First-principles data

ScTaRu in Pmmm, on the lattice of HfScRu by r²SCAN -> mean distance to the closest neighbouring atom 2.845 Å, Ta-site bond distance averaged over the first neighbor shell 3.003 Å
CTe2 in Pbcn, +2.4% (001) biaxial strain by HSE06+D3 -> calculated electronic band gap 1.79 eV
Ba2Ru3O8 in C2/m, -3.6% biaxial strain in (001), no Poisson relaxation by r²SCAN -> calculated electronic band gap 0.00 eV
PtPd4Ag3Au in Imm2, shear strain of +1.12% between the [001] and [100] directions by PBEsol -> D(E) averaged from about 0.2 eV below to about 0.2 eV above E_F 0.563 states/eV per atom, E_strained − E_unstrained 0.520 meV per atom, shearing stress (τ) 0.943 GPa
IrMn in P4/mmm by PBEsol+SOC -> magnetization M 0.00 Bohr magnetons per atom
CoRhPtNi in Pmmm by LDA+SOC -> magnetization M 0.77 Bohr magnetons per atom
Mn6O in P-31m by TM -> E_f -0.12 eV atom⁻¹
UO3 in P6/mmm by r²SCAN -> lowest photon energy hν with α ≥ 10 μm⁻¹ 1.920 eV, reflectivity at 589 nm 35.67 %, optical constant n at 589 nm 3.784, imaginary refractive index (589 nm) 0.802, optical constant n at 193 nm 2.166, imaginary refractive index (193 nm) 1.760
PtPdV6Si4 in Pm, -2% strain applied along the [010] axis by HSE06 -> calculated electronic band gap 0.00 eV
C3H3BrN2O3 in P21/m by r2SCAN+rVV10 -> electron band mass 4.12 m0
RbK2Cu3P2 in R-3m by PBEsol (remark: doubtful) -> ε_∞ (isotropic average) 7.761, static refractive index n(0) averaged over directions 2.786
Ba2IrO4 in I4/mmm, -1% (001) biaxial strain by r²SCAN -> calculated electronic band gap 0.00 eV [observed: Ba2IrO4 (I4/mmm): band gap 0.11 eV (film, 295 K, optical absorption edge)]
Fe5Co2Pd in I-4m2 by PBEsol (remark: doubtful: the cells may differ in a second way, such as a distortion that only some of them made, so their differences needn't come from the stated change) -> mass per unit volume 9.030 g/cm³, average distance from the Pd site to its 12 nearest neighbors 2.620 Å
Pb3ZrTi2O9 in Pm, +1.6% strain applied along the [001] axis by B3LYP -> calculated smallest valence-to-conduction band gap at the same k-point 3.867 eV
Sc4HfCd5 in P4/mmm by rev-vdW-DF2 (remark: doubtful: it includes the strain energy of another functional's geometry) -> E_f -0.24 eV atom⁻¹
Si in C2/m by Stillinger-Weber (force field) -> volume per atom 21.1 Å³ per atom [observed: Si (Fd-3m): volume 20.02 Å³/atom (298 K, diffraction)]